Simulation summary

Calculations on the (11-20) surface of K2AgAuTe2 (P-6m2) (9.4 Å film) with r²SCAN yield an ionization potential of 4.71 eV.
Calculations on zinc-site cadmium (Cd$_\text{Zn}$) in Au1 Ba1 Si1 Zn2 (I4mm) (substitution level 1/10) with r²SCAN yield a density of states within about 0.4 eV of the Fermi level of 0.357 states/eV per atom.
With SevenNet-l3i5 (machine-learned potential), we obtain for gold-site copper (Cu$_\text{Au}$) in Au1 Ge1 La2 (P4/mmm) (substitution level 1/8) a substitution energy of 1.28 eV.
With MS0, we obtain for Co1 W1 (R$\bar{3}$m) a density of states within about 0.2 eV of the Fermi level of 0.705 states/eV per atom, a mean Fermi velocity of 5.073 10⁵ m/s, a spin polarisation near the Fermi level of -4.69 % and a largest spin moment on one atom of 1.662 μB.
With GGA-PBEsol, we obtain for Ag substituting for Nb in rock-salt NbC (Fm-3m) (1 in 16) a substitution energy of 6.42 eV.
With r²SCAN, we obtain for In1 La2 Rh2 (P4/mbm) a volume of 23.4 Å³ per atom.
With r²SCAN+SOC, we obtain for Ge1 Si2 Ti5 (Fmmm) a density of states within about 0.4 eV of the Fermi level of 0.971 states/eV per atom.
Calculations on Cr5 V4 (I4/mmm) with GGA-PBEsol yield a theoretical band gap of 0.00 eV.
With HSE12, we obtain for zinc aluminum selenide (ZnAl$_2$Se$_4$) (P$\bar{4}$2m) a theoretical widest gap near the Fermi level of 3.441 eV and a theoretical gap between filled and empty levels of 3.441 eV. Experimentally, ZnAl2Se4 (I-4) has a band gap of 3.52 eV (at 13 K, by optical spectroscopy, on a single crystal).
With r²SCAN, we obtain for the (100) Al1 Na1 Se2 surface (I4/mcm) (d$_{slab}$ = 7.5 Å) an electron affinity of 3.24 eV.
Calculations on C54 RuAl$_2$ with WC (remark: doubtful: it includes the strain energy of another functional's geometry) yield a formation energy of -0.68 eV per atom.
Calculations on Cr5 Si2 Ti1 (P$\bar{4}$m2) with MACE-MPA-0 (machine-learned potential) yield a transverse speed of sound in a polycrystal of 4.396 km/s and an elastic Debye temperature of 636.1 K.